When Al2Se5 in I4/m (-1% uniaxial strain along [100]) is calculated with r2SCAN+D4, the mean electronic relative permittivity is 8.295 and the long-wavelength refractive index (mean over directions) is 2.880.

We ran DFT-PBEsol on Cu3ZnN in Pm-3m, cubic and found that its Drude plasma energy (mean over directions) is 4.569 eV, its resistivity times mean free path, ρλ (mean over directions) is 13.19 10⁻¹⁶ Ω m², its Poisson's ratio (Hill average) is 0.380, its longitudinal speed of sound in a polycrystal is 5.082 km/s, its transverse speed of sound in a polycrystal is 2.235 km/s and its elastic Debye temperature is 331.9 K.

When Sc6Co3NiZn2 in I4mm, tetragonal is calculated with DFT-PBEsol, the density is 5.570 g/cm³, the mean distance to the nearest neighbour is 2.698 Å, the lattice constant a is 4.420 Å, the lattice constant c is 19.41 Å, the mean distance from Co to its 8 nearest neighbours is 2.682 Å and the mean distance from Ni to its 8 nearest neighbours is 2.688 Å.

When B20 RuSi is calculated with SOGGA11, the lowest optical phonon at the zone centre (negative if imaginary) is 167.5 cm⁻¹.

When Ca2AuSb in Fm-3m, cubic is calculated with PET-OMAD-S (machine-learned potential), the volume is 25 Å³/atom.

When CdHgZn2Se4 in P-42m, tetragonal (strained +3% in shear between [110] and [001]) is calculated with Stillinger-Weber (force field), the energy relative to the unstrained cell is 1.922 meV/atom and the shear stress is 0.819 GPa.

We ran hybrid DFT (HSE06) on Tl2HfBr2I4 in C2/m, monoclinic and found that its volume is 41 Å³/atom.

We ran rVV10 on TeI3 in Cm, monoclinic (remark: without LO-TO splitting) and found that its top optical phonon is 163 cm-1.

When Zr3MoRu2Si3 in Amm2 is calculated with hybrid DFT (HSE06), the volume is 16 Å³/atom.

Experiment gives LuPO4 (I41/amd) a band gap of 8.27 eV (approximate value). When LuPO4 in P4/nbm is calculated with hybrid DFT (HSE06), the calculated band gap is 6.5 eV.

When LaYMn2Rh2P4 in C222 is calculated with DFT (r2SCAN), the density is 7.026 g/cm³, the mean distance to the nearest neighbour is 2.455 Å, the lattice constant a is 5.612 Å, the lattice constant b is 10.00 Å, the lattice constant c is 5.619 Å and the mean distance from the Rh site to its 4 nearest neighbours is 2.296 Å.

When alpha-Zr2N2S (uniaxial ε_[0001] = -2.4%, ε⊥ = 0) is calculated with DFT (r2SCAN), the energy relative to the unstrained cell is 7.527 meV/atom and the uniaxial stress, positive in tension is -6.704 GPa.

When ZnSiN2 in P3m1, trigonal (external pressure of 6 GPa) is calculated with DFT (r2SCAN), the volume is 10 Å³/atom.

When Ta2WCO2 in Amm2, orthorhombic is calculated with DFT (LDA), the density of states within about 0.2 eV of the Fermi level is 0.532 states/eV per atom.

In the lab, unstrained SiC (8-layer polytype, P63mc) shows a volume of 10.34 Å³/atom (diffraction). We ran DFT (r2SCAN) on 8H-SiC (uniaxial strain ε = +3% along [0001]) and found that its volume is 11 Å³/atom.

We ran DFT-PBEsol on Na2LiTlI4 in Cmmm, orthorhombic (-0.5% equibiaxial strain in (010)) and found that its calculated band gap is 2.6 eV.

We ran DFT-PBEsol on TaNb2V2 in Cmcm and found that its density is 9.865 g/cm³, its mean distance to the nearest neighbour is 2.698 Å, its lattice constant a is 4.439 Å, its lattice constant b is 15.92 Å, its lattice constant c is 4.464 Å and its mean distance from Ta to its 8 nearest neighbours is 2.769 Å.

When MgIn3Sc4Ni2 in Amm2, orthorhombic is calculated with HSE12s, the volume is 20 Å³/atom.

When MgRh2NiC in P4/mmm, tetragonal (-2.4% biaxial (110) strain at constant perpendicular cell length) is calculated with MACE-MPA-0 (machine-learned potential), the energy relative to the unstrained cell is 18.14 meV/atom and the mean in-plane stress, positive in tension is -10.35 GPa.

We ran DFT-PBEsol on Mg2Hg2RhNi in C2, monoclinic and found that its energy of formation is -0.2 eV/atom.

When Hf2N2AtBr in C2/c, monoclinic is calculated with HSE06+D3(BJ), the hole mass (harmonic mean over directions) is 0.408 m_e, the shear modulus (Hill average) is 29.86 GPa, the Young's modulus (Hill average) is 73.93 GPa, the highest zone-centre vibration of the computed cell is 810.8 cm⁻¹, the energy of mixing from HfNAt and HfNBr in the Pmmn structure is -1.418 meV/atom and the Poisson's ratio (Hill average) is 0.238.

When K3VO4 in I-42m, tetragonal (-1% equibiaxial strain in (001)) is calculated with DFT (r2SCAN), the energy relative to the unstrained cell is 0.422 meV/atom and the mean in-plane stress, positive in tension is -0.340 GPa.

When BaCdCO3F2 in P63/m, hexagonal is calculated with r2SCAN+D4 (remark: without LO-TO splitting), the top optical phonon is 1462 cm-1.

When ZnSnSbP in Cc, monoclinic is calculated with PET-OMAD-S (machine-learned potential), the volume is 26 Å³/atom.